Computed values

Formula; Symmetry; System; measured; Theory; Average volume per atom [Å^3/atom]
c-BN; -; -; volume 5.91 Å³/atom (diffraction); RPBE; 6.0
body-centered cubic Li; -; -0.75% equibiaxial strain in (111); unstrained Li (Im-3m): volume 21.05 Å³/atom (20 K, diffraction); DFT (LDA); 18.3
B3 AlP; -; pressure: 1.5 GPa; -; DFT-PBE; 20.5
ordered AlSb0.25As0.75; P-43m; -; -; DFT-PBEsol; 24.4
ordered Sc0.5Al0.5N; P3m1; -; -; revTPSS; 12.5
AuPd2CuSn2; P-3m1; -; -; DFT-PBEsol; 16.8
fluorite-type ScH2; Fm-3m; -; volume 9.12 Å³/atom (diffraction); DFT-r2SCAN; 9.0
ScIn2AlN4; Cmmm; -; -; DFT-PBEsol; 11.3